Simulation summary

NaAuSrSe<sub>2</sub> in P2/c
functional: DFT-HSE06
theoretical smallest valence-to-conduction band gap at the same k-point: 3.371 eV

TiIrGe in F-43m
functional: HSEsol
theoretical energy band gap: 0.00 eV
experiment: TiIrGe (Pnma): band gap 0 eV (a metal, no gap)

InGaSTe<sub>2</sub> in Cc, -1.5% biaxial strain in the (001) plane, other dimensions held
functional: DFT-HSE06
theoretical smallest valence-to-conduction band gap at the same k-point: 2.122 eV

ZnAl3 in C2/m
functional: HSE12s+SOC
mean atomic volume: 16.2 A^3/atom

Zr<sub>2</sub>Pt<sub>2</sub>GeC in R3m
functional: DFT-r2SCAN
mass density: 10.04 g/cm^3
average nearest-neighbor distance: 2.515 angstrom
lattice constant a: 4.260 angstrom
unit-cell parameter c: 20.74 angstrom
mean distance between the carbon site and the 4 closest atoms: 2.607 angstrom

Pd5CdP in P4/mmm
functional: DFT-PBEsol
basal-plane ρ<sub>e</sub>-ph at 300 K: 11.31 μΩ cm
phonon-induced electrical resistivity in the c direction at 300 K: 9.504 μΩ cm
EPC constant λ: 0.201
electronic mean free path at T = 300 K: 15.54 nm

AlBP<sub>2</sub> in Pmn2<sub>1</sub>, +2.4% uniaxial strain along [001], other dimensions held
functional: evGW0@r²SCAN
theoretical smallest valence-to-conduction band gap at the same k-point: 1.636 eV

CuGaC<sub>4</sub>N<sub>4</sub> in P-43m, +0.75% uniaxial strain along [111]
functional: PET-OMat-S (machine-learned potential)
elastic strain energy: 0.037 meV per atom
uniaxial tensile stress (negative in compression): 0.150 GPa

ilmenite-type MgGeO<sub>3</sub>
functional: DFT-HSE06
remark: without LO-TO splitting
highest-frequency Γ mode without LO–TO splitting: 724 cm-1
experiment: highest zone-centre phonon 719 cm⁻¹ (powder, 293 K, Raman spectroscopy)

Mg<sub>2</sub>Pd<sub>2</sub>Al in Immm
functional: DFT-r2SCAN
mean atomic volume: 17.3 A^3/atom

Ta2PtAl3 in R-3m
functional: DFT-HSE06
formation energy from the elements: -0.72 eV/atom

Po<sub>3</sub>Se<sub>4</sub>S<sub>2</sub> in P1
functional: r²SCAN+D3(BJ)
remark: doubtful
average electron effective mass: 0.24 mₑ

SrLa<sub>2</sub>O<sub>2</sub>F<sub>4</sub> in I4/mmm
functional: DFT-HSE06
theoretical smallest valence-to-conduction band gap at the same k-point: 4.563 eV

Al<sub>5</sub>P<sub>2</sub>As<sub>2</sub>Sb in I-4m2
functional: SOGGA
remark: doubtful
average electron effective mass: 0.41 mₑ

CsCl-type MnPd, +2% biaxial strain in the (110) plane, other dimensions held
functional: DFT-r2SCAN
remark: not the ground state
electronic DOS in a window of about ±0.2 eV centered on the Fermi energy: 0.515 states/eV per atom
spin polarization ratio near the Fermi energy: -44.17 %
largest atomic spin magnetic moment: 4.293 μB
elastic strain energy: 9.878 meV per atom
half-trace of the in-plane stress tensor (compression negative): 5.165 GPa
experiment: unstrained MnPd (CuAuI type, P4/mmm): ordered moment 4.4 μB (for Mn, 298 K, neutron diffraction)

In<sub>6</sub>P<sub>4</sub>SbAs in Cm, -3% biaxial strain in the (010) plane
functional: DFT-PBEsol
mean atomic volume: 26.3 A^3/atom

BiSbAlS<sub>4</sub>Br in Cm, -0.8% biaxial strain in the (001) plane
functional: r²SCAN+D3(BJ)-ATM
elastic strain energy: 0.884 meV per atom
half-trace of the in-plane stress tensor (compression negative): -0.751 GPa

Ag5AuIn2 in I4/mmm
functional: r²SCAN+SOC
mean atomic volume: 18.3 A^3/atom

LiAgTa<sub>2</sub>O<sub>6</sub> in R3
functional: DFT-PBEsol
average electron effective mass: 0.93 mₑ

MoSi in P213
functional: DFT-HSE06
remark: doubtful: it includes the strain energy of another functional's geometry
formation energy from the elements: -0.35 eV/atom

MgCd<sub>3</sub>SSe<sub>3</sub> in R3m, -1% biaxial strain in the (0001) plane
functional: DFT-HSE06
mean atomic volume: 27.1 A^3/atom

In<sub>3</sub>Al<sub>3</sub>P<sub>5</sub>As in Cm
functional: vdW-DF3-opt1
theoretical energy band gap: 1.42 eV

CuAgHgI<sub>4</sub> in I-4
functional: SevenNet-l3i5 (machine-learned potential)
polycrystalline transverse sound velocity: 0.965 km/s
θ<sub>D</sub> from the mean sound velocity: 95.03 K

La<sub>2</sub>MgCd in P4/mmm
functional: DFT-r2SCAN
frequency of the lowest Γ-point optical mode (negative values denote imaginary frequencies): 80.84 cm-1